DFT results

Be₄P₂BrCl (#121), (105) surface; r²SCAN+rVV10; surface energy 0.63 J/m²
Mg3MnO4 (I4/mmm); r²SCAN+U; average volume per atom 9.8 Å³ per atom
LaNdGa₂O₆ (#11); r²SCAN; G 90 GPa; Young's modulus 232 GPa
ZrTaC₂ (#166); r²SCAN; density 10.24 g/cc; decomposition energy (negative if stable) 31 meV per atom; E_coh 8.09 eV per atom; DOS(EF) 0.22 per eV per atom
Ho₆Ni₁₃Ga₃C (#166), NSP calculation; r²SCAN; density 9.84 g/cc; DOS(EF) 0.701 per eV per atom
Na8SrZnW2N8 (P1); HSE; heat of formation -0.26 eV per atom
Ta₃Ni₄Si₄ (#71), (015) surface, NSP calculation; r²SCAN; WF 4.46 eV
MgMoN₂ (#194), (0001) surface; r²SCAN+rVV10; surface energy 2.99 J/m²
CuV₂O₆ (#64), (100) surface; r²SCAN+rVV10; VBM depth below vacuum (semi-local functional) 8.31 eV; χ (semilocal DFT) 7.32 eV
Ca₃WO₆ (#148); r²SCAN; average volume per atom 13.9 Å³ per atom; vs lab value: Ca3WO6 (P21/c): volume 12.91 Å³/atom (diffraction)
CsCuAl₂Se₄ (#46); HSEsol; calculated bandgap energy 3.35 eV
CsTbMgTe₃ (#63); r²SCAN+rVV10; CBM effective mass 0.52 m_e
BiSbO₃ (#14); r²SCAN; incompressibility 30 GPa
Ag₃BiRu₂(SO₄)₆ (#5); r²SCAN+U; maximum local magnetic moment 0.66 μB; magnetization 0.00 T; ferromagnetic stabilization energy relative to the lowest competing magnetic order -3 meV per magnetic atom
Fe₂GaB₂ (#59); r²SCAN; G 92 GPa; Young's modulus 237 GPa
VBO₄ (#15); r²SCAN; magnetic moment 0.00 μ_B/atom
Ca₃PdAu₂Sn₃ (#189); r²SCAN+rVV10; heat of formation -0.80 eV per atom
MoReB₂ (#109), hydrogen interstitial defect; r²SCAN; Eb of one added H atom -1.46 eV; relaxation volume of one H interstitial 3.9 Å^3; change in total magnetic moment of the cell on adding one H atom 0.00 μB
MoB6O12 (R-3); r²SCAN; average volume per atom 10.6 Å³ per atom
AlSiTe (#166); HSE; calculated minimum direct band gap 1.98 eV; bandgap calculated with spin–orbit coupling (SOC) 1.61 eV
YScGe₂ (#38); r²SCAN+rVV10; heat of formation -0.93 eV per atom
Pt₂AlGe (#26), (110) surface, slab: large; the study of adsorption in BEEF-vdW (on RPBE's structures); BEEF-vdW error estimate for E_ads(O) 0.54 eV; standard deviation σ_BEEF of the binding energy of adsorbed CO 0.14 eV; BEEF-vdW error estimate for the adsorption energy of O relative to that of CO 0.62 eV
RbV₄O₁₀ (#12); r²SCAN; average volume per atom 13.7 Å³ per atom
IrPt4Cu7Au2Ga2 (P2/m); r²SCAN; G 50 GPa; Young's modulus 139 GPa
Cs₂Cd₂O₃ (#14); r²SCANh; calculated bandgap energy 2.02 eV
Ga23Si2As12P11 (P3m1); HSE; average volume per atom 21.7 Å³ per atom
Mo₂P₂O₇ (#15); r²SCAN+U; heat of formation -2.09 eV per atom
Co₂CN (#187); GGA-PBEsol; magnetic moment 0.00 μ_B/atom
YHf₂Au₇ (#59), (100) surface; r²SCAN; WF 4.38 eV
BaO (I41md); r²SCAN; magnetic moment 0.00 μ_B/atom
Cd3Sn2TeI4Br4 (P-3m1); G0W0 with spin-orbit coupling; calculated bandgap energy 1.28 eV
Cs₆Sb₂Se₇ (#4); HSE06+D3; heat of formation -1.07 eV per atom